Calculated properties

Formula & Space group & System & Theory & Remark & Result & measured \\
\hline
Fe$_9$Al$_2$Zn & P$\bar{3}$m1 & - & DFT (r2SCAN) & - & density of electronic states g(E) within roughly 0.4 eV on either side of the Fermi level 0.516 states/eV per atom; near-E$_F$ spin polarization -57.83 %; highest zone-center phonon frequency of the computed cell 367.5 cm^-1; largest local magnetic moment (spin contribution) 2.644 μB; excess enthalpy over a mechanical mixture of Pm$\bar{3}$m Fe$_3$Zn and Pm$\bar{3}$m Fe$_3$Al -2.268 meV/atom & - \\
Ca$_2$CdZnSe$_2$S$_2$ & C2 & - & hybrid DFT (HSE06) & without LO-TO splitting & highest phonon wavenumber at q = 0 (without LO–TO splitting) 279 cm^-1 & - \\
manganese(II) oxide & P6$_3$mc & - & MACE-MPA-0 (machine-learned potential) & not the ground state & cell volume per atom 14.4 A^3/atom & MnO (Fm-3m): volume = 10.97 Å³/atom (diffraction) \\
barium disulfide & Immm & biaxially strained by +2.4% in the (010) plane & DFT (r2SCAN) & - & cell volume per atom 31.5 A^3/atom & unstrained BaS2 (C2/c): volume = 29.04 Å³/atom (diffraction) \\